* palladium silicide (Pd2Si) (P4/nmm): r²SCAN plasma frequency ωp 3.66 eV, Fermi velocity vF (rms) 7.73 ×10⁵ m/s, interconnect figure of merit ρλ 29.4 ×10⁻¹⁶ Ω m², lowest Drude plasma frequency 3.41 eV, highest plasma frequency ωp in any direction 3.78 eV, electrical resistivity times electron mean free path (ρ·λ) for transport along the best axis 27.1 ×10⁻¹⁶ Ω m² [experiment: Pd2Si (P-62m): plasma energy = 2.8 eV (Drude fit to optical constants)]
* ZrRh2Si (Cmcm): r²SCAN electric field gradient Vzz at Si 0.57 ×10²¹ V/m², Si quadrupolar asymmetry parameter ηQ 0.78
* Pt4LaBa5 (C2/m): r²SCAN real permittivity ε′ at 633 nm -0.63, absorptive part ε2 of the complex permittivity for 633 nm light 8.1
* C24H32Cl2N8O2Pt (P-1): HSE theoretical direct band gap 3.58 eV, theoretical E_gap with SO coupling 3.40 eV, theoretical spin-orbit-corrected direct band-gap energy 3.46 eV
* LiAgGeF6 (P-31c): r²SCAN per-atom electron population of the occupied Ag(4d) states 10, occupied Ag 4d band center relative to the valence band maximum -0.54 eV, per-atom electron population of the occupied Ge(4s) states 0.5, occupied Ge 4s band center relative to the valence band maximum -9.13 eV, per-atom electron population of the occupied Ge(4p) states 0.7, occupied Ge 4p band center relative to the valence band maximum -6.44 eV
* TiDyGe (P4/nmm): r²SCAN worst-axis resistivity scaling figure of merit ρ0 × λ 61.9 ×10⁻¹⁶ Ω m², degree of transport spin polarisation -15 %
* K4AtO5 (I4): HSE theoretical direct band gap 1.78 eV, theoretical E_gap with SO coupling 1.66 eV
* Ca2MgAl (P4/mmm): r²SCAN hyperbolic bandwidth 0.00 eV, avg. Im ε_inter for λ from 800 to 2500 nm 27
* ZnMn8Nb3 (Cm): r²SCAN formation enthalpy 0.00 eV atom⁻¹
* Na2RbAsO4 (I-42m): r²SCAN theoretical band gap Eg 4.33 eV
* OsCs4H6 (Im-3m): r²SCAN+rVV10 Os-projected spin moment magnitude from a calculation with spin-orbit coupling 0.12 μB, net spin moment μS from a spin-orbit calculation 0.31 μB per formula unit
* Pd3Ca2P3 (Immm): r²SCAN per-atom electron population of the occupied Pd(4d) states 9.3, centroid of the occupied Pd 4d PDOS (EF = 0) -3.53 eV, per-atom electron population of the occupied P(3p) states 4.0, centroid of the occupied P 3p PDOS (EF = 0) -4.05 eV
* Th6CoCl15 (Im-3m): r²SCAN+rVV10 electron DOS effective mass 4.7 m₀, effective conduction band density of states (300 K) 2.6e+20 cm^-3, energy difference between the first and second conduction bands 0.00 eV, valence-band hole effective mass 1.1 m₀, density of states effective mass of holes 4.9 m₀, effective density of states in the valence band at 300 K 2.7e+20 cm^-3
* Mg2TiO5B (Pbam): r²SCAN+U ΔE_hull 0.0 meV per atom, ρ 3.54 g/cm3
* NiV2Se4 (C2/m): r²SCAN bulk modulus 74 GPa
* Zn2AuTe3 (Cc): r²SCAN+rVV10 average atomic basin volume of zinc from Bader analysis 16.9 Å3, average atomic basin volume of gold from Bader analysis 28.1 Å3, average atomic basin volume of tellurium from Bader analysis 36.3 Å3